First-principles data

Q: What does PBEsol give for a (0001) film of BaSn3 (about 8 Å thick, with Pb for the outermost Sn)?
A: The calculated E_gap is 0.0 eV.

Task: estimate the HISS result for an orthorhombic P4N6O(010) slab in Pnnm, #58 (thickness t = 10.3 Å).
Answer: calculated E_gap 4.4 eV

Task: estimate the PBEsol result for a tetragonal SrCuSeF(100) slab in P4/nmm, #129 (thickness t = 4.0 Å).
Answer: calculated E_gap 0.8 eV
Experiment gives SrCuSeF (P4/nmm) an optical gap of 2.8 eV (at an unstated temperature, by optical transmission, on a film).

Task: estimate the HISS result for the (11-20) surface of Mg2CdZn2Se5 in R3m (8.2 Å film).
Answer: calculated E_gap 3.3 eV

Q: What does HSE06 give for orthorhombic HfMoN2 in Pnma, #62?
A: The calculated E_gap is 0.0 eV.

Task: estimate the optB88-vdW result for monoclinic Ag2ZnAlTe4 in C2, #5.
Answer: calculated E_gap 0.0 eV

Q: What does BEEF-vdW give for MoRh2Cu in I4/mmm?
A: The calculated E_gap is 0.0 eV.

Task: estimate the HSE06 result for the (001) surface of ZrNiSi in P4/nmm (19.0 Å film).
Answer: calculated E_gap 0.0 eV

Task: estimate the PBEsol result for a rhombohedral Cs5AuAs2(11-20) slab in R-3m, #166 (thickness t = 9.2 Å) (remark: doubtful: the gap is so narrow that the bands may be crossed or inverted).
Answer: calculated E_gap 0.1 eV

Task: estimate the HISS+SOC result for the (10-11) surface of Ti2SnO6 in P-31m (12.4 Å film).
Answer: calculated E_gap 4.7 eV

Task: estimate the HSE12s result for cubic TiNbVIr in F-43m, #216.
Answer: calculated E_gap 0.0 eV

Q: What does HSE06 give for a tetragonal Ru4CuAl5(101) slab in P4/mmm, #123 (thickness t = 11.8 Å)?
A: The calculated E_gap is 0.0 eV.

Q: What does HSE06 give for the (110) surface of Ti2TaMn in P4/mmm (16.8 Å film)?
A: The calculated E_gap is 0.0 eV.

Q: What does HSE06 give for tetragonal UBiTe in P4/nmm, #129?
A: The calculated E_gap is 0.0 eV.

Task: estimate the HSE12 result for an orthorhombic La2AuCu(110) slab in Pmn21, #31 (thickness t = 7.9 Å).
Answer: calculated E_gap 0.0 eV

Q: What does r²SCAN give for ScAgSe2 in P-3m1?
A: The calculated E_gap is 1.0 eV.

Q: What does HSE06 give for a monoclinic MgAg3ZnGa(001) slab in P21/m, #11 (thickness t = 8.9 Å)?
A: The calculated E_gap is 0.0 eV.

Task: estimate the HSE06 result for monoclinic ThPbI2Br4 in Cc, #9.
Answer: calculated E_gap 3.6 eV

Q: What does HISS+SOC give for an orthorhombic Cs2TlSb(100) slab in Imm2, #44 (thickness t = 13.8 Å)?
A: The calculated E_gap is 0.7 eV.

Task: estimate the r2SCAN+rVV10 result for the (100) surface of Cs2PdTe2 in Immm (6.1 Å film).
Answer: calculated E_gap 0.0 eV

Q: What does HSE06 give for Pd3Rh4PtAg4 in Cm?
A: The calculated E_gap is 0.0 eV.

Q: What does r2SCAN+SOC give for a tetragonal Y2Sb(001) slab in P4/nmm, #129 (thickness t = 8.4 Å)?
A: The calculated E_gap is 0.0 eV.

Task: estimate the PBEsol result for a rhombohedral Co4PtNi3(11-20) slab in R3m, #160 (thickness t = 3.8 Å).
Answer: calculated E_gap 0.0 eV

Q: What does PBEsol give for orthorhombic WVO4 in Pbcn, #60 (remark: not the ground state)?
A: The calculated E_gap is 0.0 eV.

Q: What does LDA give for VCr3Ru4 in Im-3m?
A: The calculated E_gap is 0.0 eV.

Task: estimate the HSE06 result for the (11-20) surface of FrKCl2 in R-3m (9.3 Å film).
Answer: calculated E_gap 5.2 eV

Q: What does PBEsol+D3(BJ) give for tetragonal Cu2InAlTe4 in I-4, #82?
A: The calculated E_gap is 0.7 eV.

Task: estimate the r2SCAN+D3(BJ)-ATM result for a monoclinic Ag2In2GeO6(010) slab in C2/m, #12 (thickness t = 9.5 Å).
Answer: calculated E_gap 0.7 eV

Task: estimate the r2SCAN0 result for trigonal Sr5Ta3SbO15 in P3m1, #156.
Answer: calculated E_gap 5.2 eV

Task: estimate the HISS result for hexagonal Hf6GaSb2 in P-62m, #189.
Answer: calculated E_gap 0.0 eV

Q: What does HSEsol give for tetragonal LaCuCoP2 in I-4m2, #119?
A: The calculated E_gap is 0.0 eV.

Task: estimate the MS-PBEl result for the (100) surface of Ti3In in Pmmn (11.8 Å film).
Answer: calculated E_gap 0.0 eV